Computed values

- 2H-aluminum monophosphide: PBE bulk modulus K 83 GPa; vs measured: AlP (F-43m): bulk modulus 95 GPa
- tetragonal Ag₃Ni₃Sn₂ in No. 99: MACE-MPA-0 (machine-learned potential) bulk modulus K 88 GPa
- rhombohedral CdK₄P₂ in No. 166, uniaxial [0001] strain of +3%: LDA min. optical phonon freq. at Γ (imag. as negative) 56.93 cm⁻¹
- Si5Ge3 in P-43m, -2.25% uniaxial strain along [110]: Tersoff (force field) ΔE vs. the undeformed cell 4.762 meV atom⁻¹, stress along the uniaxial loading direction (positive for tension) -3.191 GPa
- tetragonal dihafnium nitride in No. 136, under 8 GPa pressure: PBEsol volume per atom 14 Å3/atom
- rhombohedral Ga₂InO₆Y in No. 155: revPBE (remark: doubtful: it includes the strain energy of another functional's geometry) enthalpy of formation -1.9 eV atom⁻¹
- TiSnS3Se in P3m1, +2.4% biaxial strain in the (0001) plane: r²SCAN+rVV10 min. optical phonon freq. at Γ (imag. as negative) 27.85 cm⁻¹
- tetragonal ordered Cd₀.₅Zn₀.₅O in No. 115, under +1.5% shear between [110] and [001]: r2SCAN calculated minimum vertical band gap 0.363 eV
- hexagonal carborundum in No. 187, uniaxial [11̄00] strain of +2%: r²SCAN+rVV10 mean transverse strain ε_trans -0.387 %
- cubic Ag₃Zn in No. 221: PBE volume per atom 17 Å3/atom
- monoclinic HfO₄W in No. 13: PBE ρ 9.885 g/cm^3, average distance from each atom to its closest neighbor 2.028 Å, a-axis length 4.920 Å, b-axis length 5.773 Å, c lattice constant 5.056 Å, conventional unit-cell parameter β 94.12 degrees
- orthorhombic carbon in No. 69: GFN1-xTB (tight binding) volume per atom 9 Å3/atom; vs measured: volume 8.74 Å³/atom (diffraction)